Simulation summary

At the DFT (PBEsol) level, orthorhombic Al<sub>2</sub>TaHf (space group Cmmm) shows an intrinsic resistivity at 300 K of 19.7 μΩ·cm.

According to r2SCAN meta-GGA, Zr3HfN2 (space group Amm2) (remark: doubtful) has an intrinsic resistivity at 300 K of 29.4 μΩ·cm.

According to r2SCAN meta-GGA, trigonal Al<sub>2</sub>GaN<sub>2</sub>P (space group P3m1) (-0.75% uniaxial strain along [11-20]) (remark: doubtful) has an intrinsic resistivity at 300 K of 34.8 μΩ·cm.

According to r2SCAN meta-GGA, hexagonal PtIrMg<sub>4</sub>Si<sub>2</sub> (space group P-6m2) has an intrinsic resistivity at 300 K of 8.4 μΩ·cm.

At the DFT (PBEsol) level, tetragonal ZnIrMo (space group P4mm) shows an intrinsic resistivity at 300 K of 16.4 μΩ·cm.

At the DFT (PBEsol) level, tetragonal Zn<sub>2</sub>Rh<sub>4</sub>TiGe (space group P4/mmm) shows an intrinsic resistivity at 300 K of 12.5 μΩ·cm.

At the r2SCAN meta-GGA level, trigonal Ti<sub>3</sub>C<sub>2</sub> (space group P-3m1) shows an intrinsic resistivity at 300 K of 42.5 μΩ·cm.

According to DFT (PBEsol), cubic LaMg<sub>4</sub>Ba (space group F-43m) has an intrinsic resistivity at 300 K of 68.0 μΩ·cm.

At the r2SCAN meta-GGA level, MgLaCuZn (space group F-43m) shows an intrinsic resistivity at 300 K of 39.2 μΩ·cm.

At the r2SCAN meta-GGA level, orthorhombic NiSi<sub>2</sub> (space group Cmce) shows an intrinsic resistivity at 300 K of 19.0 μΩ·cm. Experiment gives NiSi2 (Fm-3m) a resistivity of 50 μΩ cm (295 K).

According to DFT (PBEsol), tetragonal Al<sub>3</sub>Cu<sub>2</sub>Ta (space group P4/mmm) has an intrinsic resistivity at 300 K of 25.3 μΩ·cm.

At the r2SCAN meta-GGA level, rhombohedral Cu<sub>3</sub>PtCa<sub>2</sub> (space group R-3m) shows an intrinsic resistivity at 300 K of 24.5 μΩ·cm.